Computed values

Within evGW0@r2SCAN, Bi2WO6 [Aea2] is found to have a calculated E_g^dir of 3.707 eV.

Ga2Al2N3Sb [No. 5] was studied in DFT-r2SCAN, where its frequency of the lowest Γ-point optical mode (negative values denote imaginary frequencies) equals 120.8 cm-1.

KAg2PSe4 [No. 121] was studied in DFT-HSE06, where its V/N equals 26.7 Å³ per atom.

Pb5S3Se2 [No. 166] (-3% uniaxial strain along [0001]) was studied in DFT-PBEsol, where its calculated bandgap equals 0.00 eV.

NaLiH2Se2 [No. 1] was studied in PBEsol+D3 (remark: doubtful: it includes the strain energy of another functional's geometry), where its mixing enthalpy with respect to Cc LiHSe and Cc NaHSe equals -10.60 meV per atom.

Within MACE-MPA-0 (machine-learned potential), HfNb3C2N2 [P3m1] is found to have a frequency of the lowest Γ-point optical mode (negative values denote imaginary frequencies) of 66.12 cm-1.

Within DFT-r2SCAN, NiPtPb2 [No. 164] is found to have a V/N of 20.5 Å³ per atom.

Ca2ThTe4 [Cmmm] was studied in DFT-PBEsol, where its B_0 equals 27 GPa.

Within DFT-HSE06, MgZr3N [Pm-3m] (remark: doubtful: it includes the strain energy of another functional's geometry) is found to have an enthalpy of formation of -0.79 eV per atom.

aluminium monoxide (AlO) [No. 139] was studied in optB88-vdW, where its calculated bandgap equals 2.87 eV.

Within DFT-r2SCAN, Ti4AuAsC2 [No. 187] is found to have an intrinsic resistivity at 300 K of 62.6 μΩ-cm.

RhMg [R-3m] was studied in DFT-r2SCAN, where its V/N equals 14.7 Å³ per atom. As measured, RhMg (Pm-3m) has a volume of 14.88 Å³/atom (diffraction).